1. LaAlGe in I41md: LDA (VWN) computed bandgap energy 0.0 eV; vs experiment: band gap 0 eV (body-centred tetragonal, LaPtSi type, metallic, no gap)
2. NaSbF6 in Fm-3m, +3% uniaxial strain along [111]: PET-OMat-S (machine-learned potential) atomic volume 19 Å^3/atom; vs experiment: unstrained NaSbF6 (Fm-3m): volume 17.13 Å³/atom (diffraction)